Simulation summary

LiAu2Sb2 [I4/mmm] by DFT (PBE) => a 4.644 Å, cell length c 11.91 Å, crystal density 8.331 g/cm^3, mean distance to the closest neighbouring atom 2.950 Å
LaHF [F-43m], at 12 GPa by DFT (PBE) => a 5.563 Å, crystal density 6.132 g/cm^3, mean distance to the closest neighbouring atom 2.409 Å
MoReTe$_4$ [P$\bar{6}$m2, no. 187], at a pressure of 4.5 GPa by PBE+D3(BJ) => a 3.403 Å, cell length c 13.11 Å, crystal density 10.01 g/cm^3, mean distance to the closest neighbouring atom 2.684 Å, minimum distance from Re to its nearest neighbors 2.681 Å, maximum first-shell Re–neighbour separation r$_{max}$ 2.681 Å
Pb$_2$ZrTiO$_6$ [P4mm, no. 99], biaxially strained by -1.2% in the (001) plane by DFT (PBEsol) => a 3.941 Å, cell length c 8.640 Å, crystal density 8.037 g/cm^3, mean distance to the closest neighbouring atom 2.051 Å, minimum distance from Ti to its nearest neighbors 1.761 Å, maximum first-shell Ti–neighbour separation r$_{max}$ 1.761 Å
β-LiGaO$_2$, biaxially strained by +1% in the (010) plane by DFT (PBE) => a 5.517 Å, unit-cell edge length b 6.386 Å, cell length c 5.137 Å, crystal density 3.988 g/cm^3, mean distance to the closest neighbouring atom 1.904 Å, minimum distance from Li to its nearest neighbors 1.989 Å [expt.: LiGaO2 (orthorhombic wurtzite-like, Pna21): a = 5.402, b = 6.372, c = 5.007 Å (300 K, Pna21 setting, on the paper's own axes); unstrained LiGaO2 (orthorhombic, point group mm2, Pna21): density 4.187 g/cm³ (single crystal)]
MoVS$_4$ [P$\bar{6}$m2, no. 187] by rev-vdW-DF2 => a 3.164 Å, cell length c 12.07 Å, crystal density 4.366 g/cm^3, mean distance to the closest neighbouring atom 2.379 Å
Li2Br3 [R-3c], at 6 GPa by DFT (PBEsol) => a 6.424 Å, cell length c 15.93 Å, crystal density 4.439 g/cm^3, mean distance to the closest neighbouring atom 2.464 Å, minimum distance from Br to its nearest neighbors 2.464 Å, maximum first-shell Br–neighbour separation r$_{max}$ 2.578 Å
MgCdSSe [Pmm2, no. 25] by DFT (PBEsol) => a 4.163 Å, unit-cell edge length b 4.170 Å, cell length c 5.825 Å, crystal density 4.068 g/cm^3, mean distance to the closest neighbouring atom 2.505 Å, minimum distance from Se to its nearest neighbors 2.558 Å
HfVSe$_4$, 2D sheet by DFT (PBEsol) => a 3.511 Å, unit-cell edge length b 6.099 Å, mean distance to the closest neighbouring atom 2.536 Å, thickness t measured between outermost atomic centres 3.219 Å, minimum distance from Hf to its nearest neighbors 2.621 Å, maximum first-shell Hf–neighbour separation r$_{max}$ 2.625 Å
Zr$_2$MoRu$_3$Si$_3$ [Amm2, no. 38], +1% strain applied along the [100] axis by DFT (r2SCAN) => a 3.758 Å, unit-cell edge length b 10.93 Å, cell length c 6.676 Å, crystal density 8.062 g/cm^3, mean distance to the closest neighbouring atom 2.528 Å, minimum distance from Si to its nearest neighbors 2.401 Å
InAg$_7$O$_4$ [C2/m, no. 12], biaxially strained by +1.5% in the (001) plane by DFT (PBEsol) => a 7.381 Å, unit-cell edge length b 6.348 Å, cell length c 9.335 Å, crystal density 7.295 g/cm^3, mean distance to the closest neighbouring atom 2.080 Å, minimum distance from O to its nearest neighbors 2.056 Å
GaAl5As6 [Pm] by DFT (PBEsol) => a 6.951 Å, unit-cell edge length b 4.019 Å, cell length c 9.832 Å, crystal density 3.955 g/cm^3, mean distance to the closest neighbouring atom 2.458 Å, β (conventional cell) 90.05 deg